DFT results

1. InSbO4 (indium antimonate) in P2_1/c, temperature: 300, bands: hse06, carriers: electrons, doping: 19: strained cells' stresses (r2SCAN) AMSET input longitudinal modulus 311 GPa
2. Pb12Bi2Se15 in I4/m, carriers: electrons: HSE06 with spin-orbit coupling where it matters, at 300 K n-type DOS effective mass m_d* at the HSE06 level 0.55 m_e
3. Cd2Te3I2Br2 in P-3m1: r2SCAN+D4 shear modulus of elasticity 10 GPa, Young's modulus 24 GPa
4. Y2RhIrTe2 (001) in I-42d: r2SCAN+rVV10 γ_surf 1.30 J/m²
5. Ba2CdAs2 (101) in Pm: r²SCAN (remark: may be polar) γ_surf 0.56 J/m²
6. ErCoSb in F-43m: GGA-PBEsol bulk modulus 108 GPa
7. Si7Se12S2 in C2: HSE heat of formation -0.56 eV/atom
8. TaC (tantalum(IV) carbide) in P6_3/mmc: GGA-PBEsol shear modulus of elasticity 229 GPa, Young's modulus 562 GPa; vs lab value: TaC (Fm-3m): shear modulus = 216 GPa (room-temperature experiment of Brown et al. 1966), Young's modulus = 560 GPa
9. CuSbTeSe in Pnma, temperature: 600, bands: hse06, carriers: electrons, doping: 19: r2SCAN's bands fitted to HSE06's (with spin-orbit coupling) HSE06+SOC band gap of the bands used 0.88 eV
10. Al2Ge3O9 in C2/c: HSE heat of formation -2.17 eV/atom
11. Ba2ZnS3 in Pnma: HSE calculated E_g 2.94 eV; vs lab value: band gap = 3.18 eV (powder, optical absorption spectrum)
12. HgGaAlSiAs4 in I-4: r²SCAN total magnetic moment per atom 0.00 μ_B/atom